Computed values

Compound; Symmetry; Theory; Result; lab value
hexagonal Y3Rh2PdSn3; P-62m, hexagonal; r2SCAN; "real permittivity ε′ at 633 nm 4.0; imaginary part of the dielectric function at 633 nm 20"; -
triclinic C14Cl10; P-1, triclinic; r2SCAN+rVV10; mean atomic volume 16.7 Å3/atom; volume = 17.00 Å³/atom (100 K, diffraction)
GdAu2Si2; I4/mmm; r2SCAN; mean atomic volume 18.5 Å3/atom; volume = 18.30 Å³/atom (diffraction)
trigonal CsMgMn2Cl8; P-3, trigonal; HSE06; largest sphere-integrated Mn moment magnitude 4.07 μ_B; -
orthorhombic Rh6GaAl5; Cmmm, orthorhombic; r2SCAN; "4d orbital population per Rh atom (occupied states) 8.5; centre of gravity of the occupied Rh 4d states with respect to the Fermi energy -3.58 eV; 4s orbital population per Ga atom (occupied states) 0.9; centre of gravity of the occupied Ga 4s states with respect to the Fermi energy -8.59 eV; 4p orbital population per Ga atom (occupied states) 2.1; centre of gravity of the occupied Ga 4p states with respect to the Fermi energy -4.96 eV"; -
monoclinic Zr2Ta; C2/m, monoclinic; r2SCAN; "real permittivity ε′ at 633 nm -4.6; imaginary part of the dielectric function at 633 nm 20"; -
TaNbRuPt; Pmmm; r2SCAN; "density of states at the Fermi energy including spin-orbit interaction 0.77 per eV per atom; cohesive energy including spin-orbit coupling 6.77 eV/atom"; -
cubic MgNbFeIr; F-43m, cubic; r2SCAN; calculated density 10 g/cm^3; -